Simulation summary

Within GW (G0W0@PBE), CuPt-ordered InAlP2 (R3m) is found to have a calculated lowest direct bandgap of 2.388 eV. Experiment gives In0.5Al0.5P (zincblende random alloy, F-43m) a smallest direct gap of 2.6 eV (film, low-temperature optical absorption).
Within r²SCAN0, trigonal GaB2N2P (No. 156) is found to have a calculated lowest direct bandgap of 3.084 eV.
B3 BeS (at 6 GPa) was studied in HSE, where its calculated lowest direct bandgap equals 6.837 eV.
Within GLLB-SC, InGaN2 (P-4m2) (-2.4% uniaxial strain along [001]) is found to have a calculated lowest direct bandgap of 1.160 eV. Measurements on In0.5Ga0.5N (alloy, wurtzite, P63mc) find a band gap of 1.75 eV (film, 295 K, optical absorption).
alpha-alane (AlH3) (biaxial ε_∥ = -1%, (10-10) plane) was studied in LDA, where its calculated lowest direct bandgap equals 2.691 eV. As measured, unstrained AlH3 (R-3c) has an optical gap of 3.72 eV (powder, UV-vis diffuse reflectance absorption edge).
3C-SiC (No. 216) (biaxial ε_∥ = +3%, (110) plane) was studied in HSE06@PBE, where its calculated lowest direct bandgap equals 5.271 eV. In the lab, unstrained SiC (cubic, F-43m) shows a smallest direct gap of 6.0 eV (300 K).
Within PBE0@PBE, B1 KF (biaxial ε_∥ = +3%, (001) plane) is found to have a calculated lowest direct bandgap of 8.870 eV. In the lab, unstrained KF (rocksalt, Fm-3m) shows a band gap of 10.7 eV.
rhombohedral AlScN2 (No. 160) was studied in r²SCAN, where its calculated lowest direct bandgap equals 3.623 eV.
rock-salt ZnO (Fm-3m) was studied in GGA-PBEsol, where its calculated lowest direct bandgap equals 2.216 eV. Experiment gives ZnO (P63mc) a band gap of 3.37 eV (300 K).
Within GW (G0W0@PBE), cubic Li3P (No. 225) is found to have a calculated lowest direct bandgap of 4.376 eV.
Within PW91, NaCl (uniaxial strain ∥ [110]: -0.8%) is found to have a calculated lowest direct bandgap of 5.199 eV. When unstrained NaCl (Fm-3m) is measured, the band gap is 9.0 eV.
Within revTPSS, trigonal AlGaAs2 (No. 156) (+3.6% uniaxial deformation along [0001], cell otherwise fixed) is found to have a calculated lowest direct bandgap of 0.728 eV.
layered RhLiO2 (biaxial ε_∥ = -3%, (0001) plane) was studied in HSE06@PBE (remark: doubtful: the step to a band edge, which was taken from another method's bands, may not hold here), where its calculated lowest direct bandgap equals 3.240 eV.
Within HSE06@PBE, Li2O (Fm-3m) (-2% biaxial strain in the (001) plane) is found to have a calculated lowest direct bandgap of 7.410 eV.
β-cristobalite SiO2 (No. 122) (-4.5% biaxial strain in (110), no Poisson relaxation) was studied in GLLB-SC, where its calculated lowest direct bandgap equals 10.60 eV. Experiment gives unstrained SiO2 (P42/mnm) an optical gap of 8.75 eV (single crystal, 290 K, optical absorption threshold).
Within HSE06@PBE, tetragonal rutile SnO2 (uniaxial strain ∥ [001]: -0.5%) is found to have a calculated lowest direct bandgap of 2.759 eV. In experiments on unstrained SnO2 (rutile, P42/mnm), the band gap is 3.7 eV (0 K).